DFT results

Formula	Symmetry	Case	Functional	Remark	Result	lab value
MnIr2Ga	P4/mmm	-	r²SCAN	doubtful	mean carrier speed at the Fermi energy 2.950 10⁵ m/s	-
ordered Hg0.4Zn0.6S0.2Se0.8	R3m	+3.6% biaxial strain in the (11-20) plane	Stillinger-Weber (force field)	-	lowest zone-centre optic mode frequency (negative when imaginary) 33.77 cm^-1	-
Cu2YZn3	P6/mmm	-	LDA	-	E_form -0.3 eV atom⁻¹	-
Co3Ni2Pd	P-6m2	-	HSE06	doubtful: the run may have ended in a false, metastable or unconverged electronic or spin state	cell volume per atom 12 Å³/atom	-
CdPbP2	I-42d	-	BEEF-vdW	without LO-TO splitting	ω_max(Γ) 288 cm^-1	-
LiNiSiY	F-43m	-	r²SCAN	-	lowest zone-centre optic mode frequency (negative when imaginary) 164.3 cm^-1	-
F6Fr3Y	I4/m	-	HSE12s	-	calculated band-gap energy 7.9 eV	-
AlAsGa2P2	P-3m1	-	r²SCAN	-	cell volume per atom 17 Å³/atom	-
BiGaO6Sr2	C2/m	-	r²SCAN	without LO-TO splitting	ω_max(Γ) 692 cm^-1	-
AgKO	P4/nmm	-	SevenNet-l3i5 (machine-learned potential)	-	cell volume per atom 18 Å³/atom	AgKO (I-4m2): volume = 22.20 Å³/atom (diffraction)
SnGe7	P-4m2	-	HSE12	-	lowest zone-centre optic mode frequency (negative when imaginary) 60.72 cm^-1	-
K2PdSe2	Immm	-	r²SCAN	-	crystallographic density Dx 4.197 g/cm^3; average distance from each atom to its closest neighbor 2.845 angstrom; unit cell dimension a 3.770 angstrom; b lattice parameter 7.428 angstrom; c lattice constant 9.680 angstrom; average nearest-neighbor distance at the 17-coordinate K site 3.772 angstrom	-
F6ScY	Fm-3m	-	HSE06	doubtful	reciprocal of the direction-averaged inverse hole effective mass 3.922 m0	-
HfNiGe	Pnma	-	r²SCAN	-	cell volume per atom 15 Å³/atom	-
ordered Cs0.25Rb0.25K0.5CdAs	C2/m	+2.4% uniaxial strain along [001], other dimensions held	MACE-MPA-0 (machine-learned potential)	-	energy relative to the unstrained structure 3.961 meV/atom; axial stress under uniaxial loading (tensile positive) 1.559 GPa	-
F2Mn2OSe2Sr2	I4/mmm	-	HSE06	-	calculated lowest direct band-gap energy E_dir 3.174 eV; maximum atom-resolved spin moment 4.242 μ_B	-